Ga₄Co₅Sb₂ in C2/m was studied in r²SCAN, where its average volume per atom equals 15.0 Å^3/atom. Sc2Hf2N in P4/mmm was studied in r²SCAN, where its average volume per atom equals 18.5 Å^3/atom. Within r²SCAN, Hf5Ge4 in Pnma is found to have an average volume per atom of 18.6 Å^3/atom. CoSc₃C₄ in Immm was studied in r²SCAN, where its average volume per atom equals 11.1 Å^3/atom. Experimentally, it has a volume of 11.11 Å³/atom (293 K, diffraction). In₃Ta₆C₄ in R3m was studied in r²SCAN, where its average volume per atom equals 14.9 Å^3/atom. CsAsS₆ in Pmn2₁ was studied in r2SCAN+rVV10, where its average volume per atom equals 28.6 Å^3/atom. Within r²SCAN, Sc2ZrTaRu4 in P4/mmm is found to have an average volume per atom of 16.3 Å^3/atom. Within r2SCAN+U, V₇CrMg₃₂O₄₀ in P4/m is found to have an average volume per atom of 9.5 Å^3/atom. Within r2SCAN+rVV10, Sc7C5 in C2/m is found to have an average volume per atom of 14.1 Å^3/atom. In₅PdPa in P4/mmm was studied in r²SCAN, where its average volume per atom equals 23.5 Å^3/atom. Pd₆Ge₂S in P6̄2m was studied in r2SCAN+rVV10, where its average volume per atom equals 14.7 Å^3/atom. LiHf3Al2 in Fd-3m was studied in r²SCAN, where its average volume per atom equals 18.5 Å^3/atom.